## hexagonal HfN (#189), +1.5% biaxial strain in the (0001) plane
r2SCAN results
volume: 13 Å³/atom
measured: unstrained HfN (Fm-3m): volume = 11.53 Å³/atom (diffraction)

## monoclinic MgSr2O2I2 (#12), +2% biaxial strain in the (001) plane
mBJ results
calculated band gap: 4.8 eV

## monoclinic ZnAg2SiS2Te2 (#5)
HSE12s results
calculated band gap: 1.7 eV

## tetragonal ZrSiSe4 (#88)
HSE06 results
formation energy: -0.8 eV/atom

## trigonal TiNb2Ca3O9 (#164)
GAM results
density of states within about 0.4 eV of the Fermi level: 0.246 states/eV per atom

## monoclinic Sn4Cu2Ag (#12)
PET-OMat-S (machine-learned potential) results
lowest optical phonon at the zone centre (negative if imaginary): 41.56 cm⁻¹

## Gd4SnPTe2 (P2/m), P2/m order with 46% unlike pairs
PBEsol results
magnetic moment: 3.5 μB/atom

## monoclinic ordered Cs2Na0.5Li0.5BP2 (#8)
WC results
hole mass (harmonic mean over directions): 1.321 m_e

## inverse perovskite Sr3GeO (#62), +1.5% biaxial strain in the (001) plane
mBJ results
calculated smallest direct gap: 0.786 eV

## triclinic CH8N4O4Te (#2), -2% biaxial strain in the (100) plane
rVV10 results
hole mass (harmonic mean over directions): 2.818 m_e
energy relative to the unstrained cell: 0.251 meV/atom
mean in-plane stress, positive in tension: -0.230 GPa

## L10 IrTi
PBEsol results
volume: 15 Å³/atom
measured: volume = 15.21 Å³/atom (diffraction)

## trigonal BiCaPO6 (#149)
CAM-B3LYP results
calculated smallest direct gap: 6.216 eV

## orthorhombic Ga5Ni2Ba (#71)
PBEsol results
volume: 18 Å³/atom

## trigonal Se, +3% uniaxial strain along [11-20]
vdW-DF2 results
energy relative to the unstrained cell: 0.870 meV/atom
uniaxial stress, positive in tension: 0.315 GPa

## monoclinic SnNbTi2S8 (#10)
r²SCAN+D3(BJ) results
formation energy: -1.2 eV/atom

## monoclinic Mg3SrGe8O20 (#6)
HSE06 results
onset of strong absorption (10 per μm): 5.957 eV
reflectance at 589 nm: 8.631 %
refractive index at 589 nm: 1.832
extinction coefficient at 589 nm: 0.000
refractive index at 193 nm: 2.133
extinction coefficient at 193 nm: 0.236

## rhombohedral Sn2NiCu2Ag3 (#160), at 8 GPa
LDA results
calculated band gap: 0.0 eV

## Na2TlInCl4 (Imma)
HSE06 results
formation energy: -1.4 eV/atom

## tetragonal BiGaIn6 (#123)
PBEsol results
remark: without LO-TO splitting
highest zone-center phonon: 113 cm-1

## Al8Ge (I4/mmm)
PET-MAD-S 1.6 (machine-learned potential) results
bulk modulus: 81 GPa

## monoclinic XeC2O4F2 (#12), at 1.5 GPa
LDA results
electron effective mass: 1.54 m_e

## monoclinic In2Zr3S6 (#12)
r2SCAN results
volume: 24 Å³/atom

## tetragonal NiZrGe4 (#123)
r2SCAN results
density of states within about 0.2 eV of the Fermi level: 0.415 states/eV per atom

## monoclinic Fe2Y4In3 (#10)
MS-B86bl results
density of states within about 0.2 eV of the Fermi level: 0.616 states/eV per atom
spin polarisation near the Fermi level: -14.90 %
largest spin moment on one atom: 2.093 μB